MgPd2Ga in Cmcm / HSEsol / average DOS within approximately ±0.2 eV of the Fermi level 0.316 states/eV per atom
cubic Fe2CoGa in F-43m / OFR2 / average DOS within approximately ±0.2 eV of the Fermi level 0.828 states/eV per atom / avg. Fermi velocity v_F 2.829 10⁵ m/s / electron spin polarization in an energy window around E_F -38.47 % / largest local magnetic moment (spin contribution) 2.536 μB
CuAl2-type Ta2Ni in I4/mcm, biaxially strained by +1% in the (100) plane / r2SCAN+SOC / average DOS within approximately ±0.2 eV of the Fermi level 0.874 states/eV per atom / elastic strain energy 3.381 meV per atom / average in-plane normal stress (+ tensile, − compressive) 3.505 GPa
Au3AgZn4 in R-3m / HSE03 / average DOS within approximately ±0.2 eV of the Fermi level 0.222 states/eV per atom
TiIrGe in P-6m2, +1.5% uniaxial strain along [0001], other dimensions held / r2SCAN+SOC / average DOS within approximately ±0.2 eV of the Fermi level 0.691 states/eV per atom / avg. Fermi velocity v_F 3.954 10⁵ m/s / elastic strain energy 3.545 meV per atom / uniaxial stress (tension positive) 4.846 GPa
monoclinic Nb4C2SeSTe2 in Cm / HSE06+D3(BJ) / average DOS within approximately ±0.2 eV of the Fermi level 0.101 states/eV per atom
orthorhombic LaCuGa2Al in Imm2, lattice parameters set to LaPtGa2Al values / PBEsol / average DOS within approximately ±0.2 eV of the Fermi level 0.285 states/eV per atom / directionally averaged bare plasma frequency 4.258 eV / orientation-averaged ρλ product 19.28 10⁻¹⁶ Ω m²
hexagonal Ti4AsInN2 in P-6m2 / PBEsol / average DOS within approximately ±0.2 eV of the Fermi level 0.468 states/eV per atom / Hill shear modulus 104.9 GPa / Young's modulus (Voigt–Reuss–Hill average) 259.4 GPa / elastic tensor component C11 284.5 GPa / elastic tensor component C12 89.40 GPa / elastic tensor component C13 107.9 GPa
rhombohedral PbIrF6 in R-3 / PBEsol / average DOS within approximately ±0.2 eV of the Fermi level 0.871 states/eV per atom / electron spin polarization in an energy window around E_F -94.09 % / Hill shear modulus 8.22 GPa / Young's modulus (Voigt–Reuss–Hill average) 20.12 GPa / elastic tensor component C11 19.11 GPa / elastic tensor component C12 2.13 GPa
L12 TiPd3 in Pm-3m, biaxially strained by +0.75% in the (111) plane / OFR2 (remark: doubtful: the average over energy may be far from the value at the Fermi level itself, and can even change the other way) / average DOS within approximately ±0.2 eV of the Fermi level 0.505 states/eV per atom
rhombohedral Ga3Al2AsSb4 in R3m, -2.4% uniaxial deformation along [0001], cell otherwise fixed / SCAN / average DOS within approximately ±0.2 eV of the Fermi level 0.042 states/eV per atom
tetragonal LaNbGe in P4/nmm / r2SCAN+SOC / average DOS within approximately ±0.2 eV of the Fermi level 0.731 states/eV per atom
tetragonal Si3C in P-4m2, biaxially strained by -0.8% in the (001) plane / HSE06 / average DOS within approximately ±0.2 eV of the Fermi level 0.088 states/eV per atom
tetragonal MoTi8 in I4/mmm / r2SCAN / average DOS within approximately ±0.2 eV of the Fermi level 1.869 states/eV per atom
hcp nickel, shear strain of +3% between the [1-100] and [11-20] directions / HSE06 (remark: doubtful: the cell isn't fully relaxed) / average DOS within approximately ±0.2 eV of the Fermi level 0.381 states/eV per atom / electron spin polarization in an energy window around E_F -43.09 % / largest local magnetic moment (spin contribution) 0.966 μB / elastic strain energy 46.12 meV per atom / τ_shear 11.68 GPa; vs experiment: unstrained Ni (Fm-3m): ordered moment 0.6 μB (for Ni, reduced to saturation at 0 K)
Ti6Ge2Si in P-62m / r2SCAN / average DOS within approximately ±0.2 eV of the Fermi level 0.498 states/eV per atom